Calculated properties

RaIr$_{2}$O$_{6}$ (P-31m) by DFT-r2SCAN -> largest atomic moment 0.39 μB, magnetisation 0.00 T, lead of parallel spins over the best other order -11 meV per magnetic atom
NdFeRu (Imma) by r²SCAN+rVV10 (remark: 4f moments left out; the magnetic order is undecided) -> net magnetic moment 0.95 μB/atom
Y3CoO6 (R-3) by DFT-r2SCAN -> density 5.40 g/cm³, energy above competing phases 66 meV/atom, cohesive energy 6.59 eV/atom
LaRhC2 (P41) by DFT-r2SCAN -> net magnetic moment 0.00 μB/atom
Zr$_{2}$BN (R-3m) by DFT-r2SCAN -> bulk modulus 209 GPa
BeAl2O4 (Pnma) by DFT-HSE06 -> volume 8.1 Å³/atom; vs measured: volume = 8.16 Å³/atom (diffraction)
chalcopyrite MgSnAs2 (I-42d) by the study of doping limits (r²SCAN, against HSE06's band edges) -> n-type doping limit below the conduction-band bottom -0.32 eV, p-type doping limit above the valence-band top 0.36 eV
La4O4S3 (Amm2) by r²SCAN+rVV10 -> volume 19.8 Å³/atom
Zn3Te2Se (Imm2), (100) surface by DFT-r2SCAN -> surface energy 0.33 J/m2
BaHfN2 (P4/nmm) by DFT-HSE06 -> volume 17.9 Å³/atom
TcAlGe (I4mm) by DFT-r2SCAN -> volume 14.1 Å³/atom
Sr$_{2}$GaTaO$_{6}$ (strontium gallium tantalate) (I4/m) by G0W0@r²SCAN, before the exciton -> calculated band gap by G0W0, before the exciton 6.36 eV
CrZn$_{16}$Sn$_{15}$Sb$_{16}$As$_{16}$ (P1) by r²SCAN+rVV10 -> volume 27.6 Å³/atom
Lu$_{11}$Y$_{12}$ZrO$_{26}$(O$_{2}$)$_{11}$ (P1) by DFT-HSE06 -> calculated band gap 3.27 eV
HgSnBi$_{2}$ (I-42d) by r²SCAN+rVV10 -> net magnetic moment 0.00 μB/atom
LiSrIn$_{4}$ (Cmcm) by r²SCAN+rVV10 -> volume 25.0 Å³/atom